Calculated properties

| Compound | Symmetry | System | Theory | Volume [Å³/atom] | expt. |
|---|---|---|---|---|---|
| Sr2CoAl | R3m, No. 160 | - | DFT-r2SCAN | 32 | - |
| Sb3InTe6 | R-3m, No. 166 | ordering with R-3m symmetry, 0% of pairs unlike | r²SCAN+D3(BJ) | 32 | - |
| Pt2GaSn | Fdd2, No. 43 | - | DFT-HSE06 | 18 | - |
| InAl2P3 | C2/m, No. 12 | - | PET-OMat-S (machine-learned potential) | 23 | - |
| Zr2CrAg | P4/mmm, No. 123 | - | SevenNet-l3i5 (machine-learned potential) | 18 | - |
| C15 YCo2 | - | - | DFT-r2SCAN | 15 | volume = 15.65 Å³/atom (diffraction) |
| ordered In0.5Sc0.5N | P-3m1, No. 164 | ordering with P-3m1 symmetry, 50% of pairs unlike | DFT-r2SCAN | 14 | - |
| rhombohedral LaGaO3 | R-3c | - | DFT-HSE06 | 12 | volume = 11.91 Å³/atom (diffraction) |
| HfV3 | P4/nmm, No. 129 | - | DFT (LDA) | 15 | - |
| MoNi7 | P-6m2, No. 187 | (0001) in-plane biaxial strain of +0.5% | HSE12s | 11 | - |
| LiNbO3-type ZnSnO3 | R3c | +1.2% uniaxial strain along [1-100] | DFT-HSE06 | 11 | - |
| Mg4SnSe5 | R-3m, No. 166 | - | DFT-PBEsol | 22 | - |
| PdIn2 | I4/mcm | - | TM | 20 | - |
| C15 NbCo2 | Fd-3m, No. 227 | - | DFT-r2SCAN | 12 | volume = 12.95 Å³/atom (diffraction) |
| MgAg2MnO4 | P2/m, No. 10 | - | N12 | 12 | - |
| C6H6N4O2 | P-1, No. 2 | (001) in-plane biaxial strain of -3% | r²SCAN+D3(BJ) | 9 | unstrained C6H6N4O2 (P-1): volume = 9.31 Å³/atom (153 K, diffraction) |